1. Co2AgS4 (cobalt silver sulfide) (I41/amd): HSEsol density of states within about 0.4 eV of the Fermi energy 0.328 states/eV per atom
2. intermetallic PtAuPdCu3 (I4/mmm): r²SCAN density ρ 13.89 g cm⁻³, average nearest-neighbour interatomic distance 2.621 Å, lattice parameter along the a axis 4.037 Å, lattice constant c 20.22 Å, mean nearest-neighbour (NN) distance of platinum for a coordination number of 12 2.715 Å, mean nearest-neighbour (NN) distance of gold for a coordination number of 12 2.715 Å
3. TiCoNiCu (P4mm), (110) surface, 8.4 Å film: PBEsol γ_surf 2.08 J/m²
4. intermetallic MgZrPdAg (F-43m), (110) face, 9.3 Å thick: TM (remark: doubtful: it includes the strain energy of another functional's geometry) γ_surf 1.59 J/m²
5. CoAlSi (cobalt aluminum silicide) (P21/m), neutral antisite silicon on the cobalt sublattice, 36-atom cell, chemical potentials of the pure elements: PBEsol formation enthalpy 2.21 eV
6. Bi2SeO6 (Ccce): SCAN+rVV10 (remark: doubtful) hole effective mass (harmonic mean over directions) 1.632 m_0
7. TiMnRhGe (titanium manganese rhodium germanide) (F-43m), (110) face, 10.5 Å thick: BEEF-vdW work function 4.56 eV
8. copper(II) titanate (P-1), neutral titanium vacancy, 30-atom simulation cell: HSE12s (remark: doubtful) theoretical largest spacing between adjacent energy levels near the Fermi level 1.578 eV
9. TaWN2 (tantalum tungsten nitride) (Cmc21): optB86b-vdW density of states within about 0.4 eV of the Fermi energy 0.409 states/eV per atom
10. RuPd7Pt (Imm2): PBEsol DOS spin polarization near EF 0.36 %
11. Ga2TeS, neutral S-on-Te antisite in a sheet, 32-atom cell: HISS (remark: doubtful) EA 3.94 eV
12. yttrium hexaboride (Pm-3m), platinum dopant on an yttrium site, 1/4 substitution: optB88-vdW (remark: doubtful: it includes the strain energy of another functional's geometry) substitutional energy 4.57 eV
13. intermetallic WAl (Fd-3m), (111) face, 10.8 Å thick: PET-OMAD-S (machine-learned potential) γ_surf 2.31 J/m²
14. GaAl7N8 (gallium aluminum nitride) (Amm2), neutral nitrogen vacancy (site 1 of 6), 48-atom simulation cell: HSE06 theoretical largest spacing between adjacent energy levels near the Fermi level 2.065 eV, theoretical occupied-unoccupied gap 1.309 eV, total spin moment ms of the cell 1 μ_B, maximum site-projected spin moment 0.086 μ_B
15. Cd3SSe2 (Cc), arsenic dopant on a sulfur site, 1/6 substitution: SOGGA (remark: doubtful) total spin moment ms of the cell 0.207 μ_B, maximum site-projected spin moment 0.040 μ_B
16. ZrNH (F-43m), (110) face, 5.3 Å thick: PBEsol IP 4.47 eV
17. rhombohedral germanium(II) telluride: HSE06 theoretical largest spacing between adjacent energy levels near the Fermi level 0.773 eV, theoretical occupied-unoccupied gap 0.773 eV; vs experiment: optical gap 0.5 eV
18. BaAl2O4 (P6322), Zr substituting for Al, 1 in 12: HLE17 total spin moment ms of the cell 0.996 μ_B, maximum site-projected spin moment 0.161 μ_B
19. Mg2La2BiSbO (Cmcm): LDA (remark: doubtful: it includes the strain energy of another functional's geometry) ΔE_mix vs. I4/mmm Mg2La2Sb2O and I4/mmm Mg2La2Bi2O 2.209 meV atom⁻¹
20. Co4Al3Ge (cobalt aluminum germanide) (Pmmm), rhodium dopant on a cobalt site (next to 8 Al), 1/16 substitution: PBEsol density of states within about 0.4 eV of the Fermi energy 0.521 states/eV per atom, DOS spin polarization near EF 23.23 %, total spin moment ms of the cell 5.453 μ_B, maximum site-projected spin moment 0.485 μ_B
21. A15 Mo3Pt: HISS density of states within about 0.4 eV of the Fermi energy 0.785 states/eV per atom
22. CdZn5S5Se (R3), neutral O interstitial, 24-atom cell: r²SCAN maximum change in position of a host atom 0.823 Å
23. intermetallic HfMnPd6 (P4/mmm), neutral manganese vacancy, 32-atom cell, chemical potentials of the pure elements: PET-OMat-S (machine-learned potential) formation enthalpy 2.11 eV
24. InGaSe2 (Pmma): LDA theoretical energy gap 0.45 eV
25. RbGeF2Cl (P21/m): HSE06 theoretical largest spacing between adjacent energy levels near the Fermi level 4.693 eV, theoretical occupied-unoccupied gap 4.693 eV
26. Ba4Ta2O9 (P63/m), Bi substituting for Ba (site 3 of 3), 1 in 8: LDA (remark: doubtful: it includes the strain energy of another functional's geometry) substitutional energy 5.44 eV
27. purple gold (AuAl2): PET-OMat-S (machine-learned potential) mean atomic volume 18.5 Å^3/atom; vs experiment: volume 18.00 Å³/atom (diffraction)
28. intermetallic Fe3Ir8 (C2/m), (100) face, 4.1 Å thick: PBEsol+DMFT largest local d moment surviving at long times in the paramagnet 2.221 μ_B, largest instantaneous d-shell moment m_inst 2.595 μ_B
29. LaRhPdSbAs (P4/nmm): PBEsol enthalpy of formation -1.00 eV atom⁻¹
30. VPtSe3Te (Pm), sheet, 2 layers: r2SCAN+D3(BJ) density of states within about 0.2 eV of the Fermi energy 0.109 states/eV per atom, DOS spin polarization near EF 17.15 %, maximum site-projected spin moment 1.306 μ_B
31. ZrPd6Au2 (C2/m), (100) surface, 4.2 Å film: EAM (force field) γ_surf 1.58 J/m²
32. intermetallic Ba2SrAg (Pnma), (010) face, 5.5 Å thick: BLYP (remark: doubtful: it includes the strain energy of another functional's geometry) γ_surf 0.44 J/m²